{"formula": "ordered NaGaS0.5Te1.5", "sg": "P3m1, trigonal", "xc": "r2SCAN+D3(BJ)", "volume [Å³ per atom]": 31}
{"formula": "Sr2RhZn", "sg": "Amm2", "xc": "r²SCAN", "volume [Å³ per atom]": 28}
{"formula": "Mo2Se2Te4W", "sg": "P-6m2, hexagonal", "case": "(0001)-plane biaxial strain: -3%", "xc": "r2SCAN+rVV10", "lattice constant a [Å]": 3.348, "lattice constant c [Å]": 21.80, "density [g/cm³]": 8.193, "mean distance to the nearest neighbour [Å]": 2.640, "shortest distance from W to its first shell of neighbours [Å]": 2.541, "longest distance from W to its first shell of neighbours [Å]": 2.541}
{"formula": "BCLa2Rh6", "sg": "Fm-3m, cubic", "xc": "GGA-PBEsol", "bulk modulus [GPa]": 194}
{"formula": "Co2NiSi6", "sg": "P-3m1", "xc": "r²SCAN", "resistivity from phonons at 300 K (in the basal plane) [μΩ cm]": 7.355, "resistivity from phonons at 300 K (along c) [μΩ cm]": 9.891, "electron-phonon coupling constant λ": 0.275, "electrons' mean free path at 300 K [nm]": 16.76}
{"formula": "AlHfPd2", "sg": "P4/mmm, tetragonal", "xc": "MACE-MPA-0 (machine-learned potential)", "lowest optical phonon at the zone centre (negative if imaginary) [cm⁻¹]": 73.49}
{"formula": "FeMn2V3", "sg": "P4/mmm, tetragonal", "xc": "GGA-PBEsol", "remark": "without LO-TO splitting", "highest zone-center phonon frequency [cm⁻¹]": 327}
{"formula": "AgPt", "sg": "R-3m, rhombohedral", "case": "at the lattice parameters of PtPd", "xc": "GGA-PBEsol", "remark": "without LO-TO splitting", "highest zone-center phonon frequency [cm⁻¹]": 236}
{"formula": "HgPb2Se6Sn3", "sg": "C2/m, monoclinic", "case": "uniaxially strained by -2% along [010]", "xc": "PET-MAD-S 1.6 (machine-learned potential)", "volume [Å³ per atom]": 28}
{"formula": "Ag4O3", "sg": "I4_1/amd, tetragonal", "case": "at the lattice parameters of Cu4O3", "xc": "r2SCAN+D3(BJ)-ATM", "density of states within about 0.4 eV of the Fermi level [states/eV per atom]": 0.387}
{"formula": "Ag2AcScSe4", "sg": "P2/m", "xc": "r²SCAN", "mean electron effective mass [electron masses]": 0.63}
{"formula": "AgGaO2", "sg": "I-42d, tetragonal", "case": "uniaxially strained by -1.2% along [110]", "experimental value": "unstrained AgGaO2 (R-3m): optical gap = 2.4 eV (powder, optical onset)", "xc": "HSE", "theoretical band gap [eV]": 1.6}
{"formula": "Cs2F4Sr", "sg": "I4/mmm, tetragonal", "case": "(001)-plane biaxial strain: +1%", "xc": "r²SCAN", "theoretical band gap [eV]": 6.4}
{"formula": "MnSi2", "sg": "P6_422, hexagonal", "case": "at the lattice parameters of VSi2", "xc": "HSE", "theoretical band gap [eV]": 0.0}
{"formula": "Ga4AlN5", "sg": "I-4m2", "case": "at 2 GPa", "xc": "PET-OMat-S+D3(BJ) (machine-learned potential)", "volume [Å³ per atom]": 11}
{"formula": "BCuOSe", "sg": "Cc, monoclinic", "case": "at a pressure of 3 GPa", "xc": "r²SCAN", "theoretical smallest direct gap [eV]": 1.703}